Simulation summary

1. GaY (No. 63): BEEF-vdW average volume per atom 24.3 Å³/atom [observed: volume 23.79 Å³/atom (diffraction)]
2. braunite Mn7SiO12: AM05 (remark: in its own antiferromagnetic order) magnetic moment per atom 0.00 μB/atom
3. CrS (No. 15): PBE+U heat of formation -0.80 eV atom⁻¹ [observed: formation enthalpy -155.6 kJ/mol (monoclinic, 298 K)]
4. EuKGeS4 (No. 4): AM05 (remark: without LO-TO splitting) maximum zone-center phonon frequency (no LO-TO splitting) 399 1/cm
5. Bi4Si3O12 (No. 220): GGA-PBE heat of formation -2.00 eV atom⁻¹
6. zincblende BeSe: BLYP average volume per atom 18.0 Å³/atom
7. AgTi2 (No. 139): optB86b-vdW unit-cell parameter a 2.913 Å, lattice parameter c 11.929 Å [observed: a = 2.95 Å (MoSi2 type (C11b))]
8. Pt3Li2B (No. 212): LAK heat of formation -0.59 eV atom⁻¹
9. α-BeH2: vdW-DF2 average volume per atom 8.6 Å³/atom [observed: volume 8.09 Å³/atom (diffraction)]
10. γ-Si3N4: RPBE unit-cell parameter a 7.829 Å [observed: a = 7.732 Å (cubic spinel (c-Si3N4), 0 K, synchrotron x-ray powder diffraction)]
11. Dy2Ba3P4S16 (No. 60): DFT-LDA heat of formation -1.25 eV atom⁻¹
12. TmAu2 (I4/mmm): HSEsol unit-cell parameter a 3.629 Å, lattice parameter c 8.852 Å [observed: a = 3.644, c = 8.896 Å (diffraction)]
13. monazite LaPO4: HSE06 hybrid DFT static dielectric constant 12.0 [observed: static permittivity 10.4 (polycrystal, microwave resonance)]
14. double perovskite NbInSr2O6 (No. 14): r²SCAN+rVV10 cohesive energy (Ec) 6.00 eV atom⁻¹
15. YCsTe3O8 (No. 148): HSE06+D3 calculated minimum direct band gap 4.73 eV
16. orthorhombic SiSe2 (No. 72): HSE06+D3 heat of formation -0.48 eV atom⁻¹ [observed: formation enthalpy -180 kJ/mol (298 K, thermochemical tables)]